compound; space group; case; experiment; method; remark; result
CsKAg2O4; C2; -; -; r²SCAN; -; "highest Gamma-point phonon wavenumber of the calculated cell 594.4 cm^-1; formation energy referenced to the C2/c phases of CsAgO2 and KAgO2 21.57 meV/atom"
ordered FeSn0.5Ge0.5; P4/mmm; -; -; r²SCAN; -; "C33 318.6 GPa; C44 25.31 GPa; ν_VRH 0.378; aggregate compressional wave velocity VP 5.088 km s⁻¹; polycrystalline shear wave velocity 2.251 km s⁻¹; Debye temperature ΘD from the average sound velocity 319.0 K"
Ag2GaAlSe4; I-42m; -; -; optPBE-vdW; -; lowest Γ-point phonon frequency excluding acoustic modes (imaginary reported as negative) 33.64 cm^-1
ZnTe; F-43m; pressurized to 2 GPa; ZnTe (F-43m) at ambient pressure: volume 28.22 Å³/atom (diffraction); WC; -; atomic volume 26.7 A^3/atom
CuAlO2; I-42d; -; CuAlO2 (rhombohedral delafossite, R-3m): highest zone-centre phonon 767.2 cm⁻¹ (Raman spectroscopy); MACE-MPA-0 (machine-learned potential); without LO-TO splitting; maximum zone-center phonon frequency (no LO-TO splitting) 749 cm^-1
Sn3Ge3Se2Te4; Cm; pressurized to 6 GPa; -; HSE06; -; calculated E_gap 0.22 eV
GaAl2PAs2; I-4m2; -; -; PET-OMat-S (machine-learned potential); -; "Voigt–Reuss–Hill shear modulus 41.40 GPa; VRH Young's modulus 103.6 GPa; C11 133.2 GPa; C12 25.74 GPa; C13 49.95 GPa; C33 106.3 GPa"
K2TeO3; P321; -; K2TeO3 (P-3): volume 20.11 Å³/atom (diffraction); r²SCAN; -; atomic volume 20.2 A^3/atom
Ag3AuAl; Cm; -; -; PET-OMAD-S (machine-learned potential); -; atomic volume 16.3 A^3/atom
InGa2AlP4; I-4; -; -; r²SCAN; -; "C33 127.6 GPa; C44 63.70 GPa; ν_VRH 0.253; theoretical Vickers hardness (Hv, empirical model) 7.496 GPa; aggregate compressional wave velocity VP 6.198 km s⁻¹; polycrystalline shear wave velocity 3.566 km s⁻¹"
Ba2Bi2O2Te3; C2/m; -; -; PBEsol; doubtful; "mean electronic dielectric constant ε∞ 12.24; static refractive index n(0) averaged over directions 3.498"
WZrS2Se2; P3m1; +0.8% biaxial strain parallel to (0001); -; BEEF-vdW; -; calculated E_gap 0.00 eV
Zr2Te4SeS; Pm; -; -; r²SCAN+D3(BJ); -; "calculated density 6.165 g cm⁻³; mean nearest-neighbor separation 2.690 Å; a-axis lattice constant 5.627 Å; unit-cell edge length b 3.881 Å; lattice constant c 10.07 Å; angle β between the conventional lattice vectors a and c 99.92 degrees"
LiMnSb; P4/nmm; -; -; PBEsol; "not the ground state; without LO-TO splitting"; maximum zone-center phonon frequency (no LO-TO splitting) 322 cm^-1
Ge4S5O3; P1; -; -; LDA; doubtful; direction-averaged hole mass mh (harmonic mean) 0.876 m_e
InTe; R3m; -; InTe (I4/mcm): thermal conductivity 0.5 W/(m K) (300 K, lattice part, approximate), thermal conductivity 1.2 W/(m K) (single crystal, along c, 300 K, less the electrons' part, PPMS thermal transport option); PET-OMAD-S+D3(BJ) (machine-learned potential); -; "Tr(κL)/3 at 300 K 2.880 W/(m K); κL perpendicular to c at 300 K 3.395 W/(m K); lattice thermal conductivity κL along c at 300 K 1.851 W/(m K); directionally averaged lattice thermal conductivity at 300 K without isotope scattering 2.906 W/(m K)"
Ti4CO; P2/m; -; -; PBEsol; without LO-TO splitting; maximum zone-center phonon frequency (no LO-TO splitting) 653 cm^-1
TiTaW2; F-43m; -; -; BEEF-vdW; without LO-TO splitting; maximum zone-center phonon frequency (no LO-TO splitting) 260 cm^-1
Cs2ThBr5I; I4mm; uniaxially strained by -1.6% along [100]; -; r²SCAN; -; "strain energy 0.498 meV/atom; σ_uniaxial (tensile > 0) -0.247 GPa"
HfTi4S4Se6; P3m1; uniaxially strained by -3.6% along [1-100], zero transverse strain; -; HISS+SOC; -; density of states within about 0.4 eV of the Fermi energy 0.135 states/eV per atom
TlBiS2; R-3m; at 0.5 GPa; -; r²SCAN; -; dilatation ΔV/V -1.052 %
SrPd2GaP; I4mm; -; -; PET-OMAD-S (machine-learned potential); -; lowest Γ-point phonon frequency excluding acoustic modes (imaginary reported as negative) 91.87 cm^-1
MgCl2; I-42d; -; MgCl2 (R-3m): band gap 7.5 eV (estimated from Cl K X-ray emission and absorption spectra); HSE06; -; calculated E_gap 6.76 eV
BaMgC2O6; R-3; -; -; HSEsol; -; electron band mass 0.91 m_e